DFT results

DFT-PBE predicts that TaNb3As2P2 [Cm, #8] (-2.4% [010] uniaxial strain) (remark: without LO-TO splitting) has an ω_max(Γ) of 384 cm⁻¹. Buckingham (force field) predicts that rutile titanium(IV) oxide [P42/mnm, #136] ((001) plane strained biaxially by -3%) (remark: without LO-TO splitting) has an ω_max(Γ) of 965 cm⁻¹. When unstrained TiO2 (rutile, P42/mnm) is measured, the highest zone-centre phonon is 826 cm⁻¹ (Raman). DFT-PBEsol gives ScInN2 [P3m1] (remark: without LO-TO splitting) an ω_max(Γ) of 560 cm⁻¹. DFT-r2SCAN predicts that LiScS2 [R-3m, #166] ((0001) plane strained biaxially by -3%) (remark: without LO-TO splitting) has an ω_max(Γ) of 393 cm⁻¹. MACE-MPA-0 (machine-learned potential) gives NaSn3 [Pm-3m, #221] (remark: without LO-TO splitting) an ω_max(Γ) of 151 cm⁻¹. WC gives sulvanite Cu3VS4 (remark: without LO-TO splitting) an ω_max(Γ) of 447 cm⁻¹. PET-OMat-S (machine-learned potential) predicts that cubic Laves phase SrRh2 (remark: without LO-TO splitting) has an ω_max(Γ) of 200 cm⁻¹. PET-OMat-S (machine-learned potential) gives SnSi5C6 [P3m1] (remark: without LO-TO splitting) an ω_max(Γ) of 923 cm⁻¹. DFT-PBEsol gives anti-CdCl2-type Cs2O [R-3m] (-1.2% biaxial strain in the (0001) plane) (remark: without LO-TO splitting) an ω_max(Γ) of 298 cm⁻¹. DFT-PBEsol gives PtInSn [F-43m] (remark: without LO-TO splitting) an ω_max(Γ) of 138 cm⁻¹. PET-OMAD-S (machine-learned potential) gives titanium monosilicide [Cmmm, #65] (under +3.38% shear between [010] and [001]) (remark: without LO-TO splitting) an ω_max(Γ) of 371 cm⁻¹. rigid-ion Morse (force field) predicts that SiGeO4 [I41md] (remark: without LO-TO splitting) has an ω_max(Γ) of 1023 cm⁻¹. DFT (LDA) gives TaNS [P21/c] (remark: without LO-TO splitting) an ω_max(Γ) of 751 cm⁻¹. MACE-MPA-0 (machine-learned potential) predicts that PbSi2 [I-4m2] (on the lattice of SnSi2) (remark: without LO-TO splitting) has an ω_max(Γ) of 436 cm⁻¹. optB88-vdW predicts that ZrSSe [P3m1, #156] (-1.2% [11-20] uniaxial strain) (remark: without LO-TO splitting) has an ω_max(Γ) of 310 cm⁻¹. optB88-vdW gives PdTe2 [P-3m1] (+1.12% shear strain between [1-100] and [0001]) (remark: without LO-TO splitting) an ω_max(Γ) of 176 cm⁻¹. PET-OMat-S (machine-learned potential) gives RuCoPtSi6 [Imm2] (remark: without LO-TO splitting) an ω_max(Γ) of 430 cm⁻¹. BLYP gives CaLiNiP2 [I-4m2, #119] (remark: without LO-TO splitting) an ω_max(Γ) of 475 cm⁻¹. SevenNet-0 (machine-learned potential) gives ordered Ba0.5Sr0.5Al4 [Cmmm, #65] (+1.6% [100] uniaxial strain) (remark: without LO-TO splitting) an ω_max(Γ) of 295 cm⁻¹. DFT-PBEsol predicts that MgAlCH [P4/mmm] (remark: without LO-TO splitting) has an ω_max(Γ) of 899 cm⁻¹. MACE-MPA-0 (machine-learned potential) gives In6N3P2As [P3m1, #156] (remark: without LO-TO splitting) an ω_max(Γ) of 505 cm⁻¹. SevenNet-l3i5 (machine-learned potential) gives PdPtCo2O4 [C2/m, #12] (remark: without LO-TO splitting) an ω_max(Γ) of 797 cm⁻¹. PBE+D3(BJ) gives zinc silicon nitride [R3m, #160] (at p = 3 GPa) (remark: without LO-TO splitting) an ω_max(Γ) of 1020 cm⁻¹. MACE-MPA-0 (machine-learned potential) gives Sr2HfPbO6 [Pmm2] (remark: without LO-TO splitting) an ω_max(Γ) of 695 cm⁻¹. PET-MAD-S 1.6+D3(BJ) (machine-learned potential) gives Ga3AlB2N6 [Cm, #8] (remark: without LO-TO splitting) an ω_max(Γ) of 1408 cm⁻¹. SevenNet-0 (machine-learned potential) predicts that NiAs-type titanium monosulphide (+1.5% [11-20] uniaxial strain) (remark: without LO-TO splitting) has an ω_max(Γ) of 386 cm⁻¹. MACE-MPA-0 (machine-learned potential) gives lithium scandium oxide [P63/mmc, #194] (remark: without LO-TO splitting) an ω_max(Γ) of 893 cm⁻¹. PET-OMAD-S (machine-learned potential) predicts that V2Se5 [I4/mmm, #139] (remark: without LO-TO splitting) has an ω_max(Γ) of 315 cm⁻¹. BLYP predicts that Cu6SnSb [Pmm2, #25] (remark: doubtful: it relaxed to a cell whose proportions differ from the given one's by over 8%; without LO-TO splitting) has an ω_max(Γ) of 196 cm⁻¹. PET-OMat-S (machine-learned potential) predicts that RuTa3O8 [Cmmm, #65] (remark: without LO-TO splitting) has an ω_max(Γ) of 744 cm⁻¹. PET-OMat-S (machine-learned potential) gives KMgBi [P4/nmm, #129] (remark: without LO-TO splitting) an ω_max(Γ) of 234 cm⁻¹. PET-OMAD-S+D3(BJ) (machine-learned potential) gives MoSSe [P-6m2, #187] (at p = 1 GPa) (remark: without LO-TO splitting) an ω_max(Γ) of 454 cm⁻¹. As measured, MoSSe (P3m1) has a highest zone-centre phonon of 442 cm⁻¹ (film, 1 layer, 10 K, Raman).